Computed values

TaNi4Al3 (P4/mmm) by r2SCAN -> calculated electronic band gap 0.0 eV
La6O6SeS2 (P-31m), constrained to the Yb6O6SeS2 lattice by HSE06 -> calculated electronic band gap 3.9 eV
Ga2Se2Te (I4_1md), biaxially strained by -1.5% in the (001) plane by r2SCANh -> calculated electronic band gap 2.6 eV
Mn5Co (P-62m), +1.5% shear strain between [0001] and [11-20] by LDA -> calculated electronic band gap 0.0 eV
TaCo4Al5 (P4/mmm), biaxially strained by -0.5% in the (001) plane by HSE06 -> calculated electronic band gap 0.0 eV
K3Cl2Br (P-3m1) by GW (G₀W₀@PBE) -> calculated electronic band gap 7.4 eV
sodium octafluorotantalate (C2/c) by r2SCAN -> calculated electronic band gap 5.6 eV
tetragonal barium molybdate, uniaxial strain ε = -3% along [100] by HSE06 -> calculated electronic band gap 5.7 eV [observed: unstrained BaMoO4 (I41/a): band gap = 4.43 eV (Urbach fit of absorption edge)]